DFT results

boron nitride in No. 187, 2D sheet, 1 monolayer; r2SCAN+rVV10; ionization potential 6.05 eV
PbSnSTe in R3m, (11-20) surface, 4.4 Å film; PW91; ionization potential 4.78 eV
PbBi₂Te₄ in No. 160, 2D sheet, 1 monolayer; DFT (LDA) (remark: doubtful); ionization potential 5.66 eV
Mo₃SSe₃Te₂, 2D sheet; HSE06@PBE (remark: doubtful); ionization potential 5.28 eV
CuPt-ordered InGaSb2 in R3m, (11-20) surface, 9.1 Å film; DFT-HSE06; ionization potential 4.94 eV
HgCdSTe in P3m1, (11-20) surface, 8.7 Å film; DFT-PBE; ionization potential 5.52 eV
(101)-oriented rutile germanium dioxide surface in No. 136, 7.3 Å slab; DFT-PBE; ionization potential 7.03 eV
CuGaSSe in Cc, (010) surface, 3.9 Å film; DFT (LDA); ionization potential 5.80 eV
(010)-oriented ordered Si₀.₅Ge₀.₅ surface in No. 44, 5.9 Å slab, dangling bonds saturated with H; DFT-PBEsol; ionization potential 4.72 eV
(110)-oriented zircon-type hafnium silicate surface, 9.3 Å slab; revPBE; ionization potential 7.63 eV
(100)-oriented YAl₄N₅ surface in No. 12, 8.7 Å slab; DFT-r2SCAN; ionization potential 4.93 eV
MoSeTe in No. 186, 2D sheet, 3L; HSE06@PBE (remark: doubtful: the step to a band edge, which was taken from another method's bands, may not hold here); ionization potential 5.63 eV
(110)-oriented TiSnSe₄ surface in No. 74, 10.4 Å slab; DFT-PBE; ionization potential 5.70 eV
TiAsI in No. 156, 2D sheet, 1 monolayer; rev-vdW-DF2 (remark: doubtful); ionization potential 5.73 eV
bismuth oxychloride, 2D sheet; DFT-PBE; ionization potential 7.50 eV
(100)-oriented tetragonal rutile tin dioxide surface, 7.2 Å slab; DFT-PBEsol; ionization potential 8.00 eV; vs experiment: SnO2 (rutile, P42/mnm): ionisation energy = 8.5 eV